We ran r2SCAN meta-GGA on Hg4FeSe5 (space group Imm2) and found that its largest atomic moment is 3.35 μB, its magnetisation is 0.00 T and its size of the spin polarisation at Fermi level is 0.0 %.
When Ba2CoMoO6 (space group I4/mmm, no. 139) is calculated with r2SCAN meta-GGA, the largest atomic moment is 2.58 μB, the magnetisation is 0.00 T and the lead of parallel spins over the best other order is -12 meV per magnetic atom. Experimentally, Ba2CoMoO6 (Fm-3m) has an ordered moment of 2 μB (for Co, 4 K, neutron diffraction).